First-principles data

ScSnGeSbSe5 (P3m1) by rVV10 => calculated electronic band gap 0.51 eV
4H-tin(IV) sulfide, isolated sheet, layer number N = 1 by PBE+D3(BJ) => calculated electronic band gap 1.56 eV; vs experiment: bulk SnS2 (4-layer polytype, P63mc): band gap = 2.22 eV (optical absorption)
HfNbC2 (P4/mmm), (110) surface, 6.8 Å film by DFT (PBEsol) => calculated electronic band gap 0.00 eV
LaHg2 (P6/mmm) by r2SCAN+D4 => calculated electronic band gap 0.00 eV
In2Zn (I4/mcm, #140), (101) face, 10.9 Å thick by DFT (PBE) => calculated electronic band gap 0.00 eV
anti-CdI2-type ditantalum carbide, (10-10) face, 13.4 Å thick by SCAN => calculated electronic band gap 0.00 eV; vs experiment: bulk Ta2C (P-3m1): band gap = 0 eV (a metal, no gap)
Sn4S2Te5Se (Pm, #6) by PBEsol+D3(BJ) => calculated electronic band gap 0.00 eV
Sn3HfS8 (P-3m1, #164), isolated sheet, 3 layers thick by HSE06@PBE => calculated electronic band gap 1.73 eV
ZrSn3O8 (I-42m) by GW (G₀W₀@PBE) => calculated electronic band gap 2.64 eV
ZnBeO2 (I-42d, #122) by HSE06@PBE => calculated electronic band gap 4.47 eV
InAs, (110) film, about 9 Å thick, with Sb for the outermost As by RPBE+D3(BJ) => calculated electronic band gap 0.73 eV
nickel monoaluminide (R-3m, #166), (10-10) face, 8.7 Å thick by DFT-LDA => calculated electronic band gap 0.00 eV; vs experiment: bulk NiAl (CsCl structure, Pm-3m): band gap = 0 eV (metallic, no gap)
MgCdZn3Se5 (R3m), (11-20) surface, 8.2 Å film by DFT (PBEsol) => calculated electronic band gap 1.94 eV
Ga3AsSb2 (Imm2, #44), (100) face, 8.6 Å thick by r2SCAN meta-GGA => calculated electronic band gap 0.93 eV
AlGaLi2O4 (C2/m, #12), (010) face, 7.2 Å thick by DFT (PBE) => calculated electronic band gap 2.55 eV
PdNiGe (P4/nmm), (001) surface, 12.6 Å film by WC => calculated electronic band gap 0.00 eV
InScO3 (R-3, #148) by DFT (PBEsol) => calculated electronic band gap 3.26 eV
NiFe3Si2 (Amm2, #38), (010) face, 7.8 Å thick by r2SCAN meta-GGA => calculated electronic band gap 0.00 eV
ordered W0.5Mo0.5Se2 (Pmma, #51), isolated sheet, 4 layers thick by GLLB-SC => calculated electronic band gap 1.39 eV; vs experiment: W0.5Mo0.5Se2 (monolayer, P63/mmc): optical gap = 1.65 eV (monolayer, 12 K, photoluminescence)
O1-CoO2 (P-3m1) by r2SCAN+rVV10 => calculated electronic band gap 0.00 eV
GeCSi6O16 (P-4) by HSE06@PBE => calculated electronic band gap 7.33 eV
ZrHfSe3Te (Pm, #6), isolated sheet, layer number N = 1 by PBE+D3(BJ) => calculated electronic band gap 0.00 eV
3R-WS2 (R3m) by DFT (PBE) => calculated electronic band gap 0.90 eV; vs experiment: optical gap = 2.07 eV (3R)
Sb2Ge3O9 (P6_3/m, #176), isolated sheet, 2 layers thick by HSE06@PBE => calculated electronic band gap 4.78 eV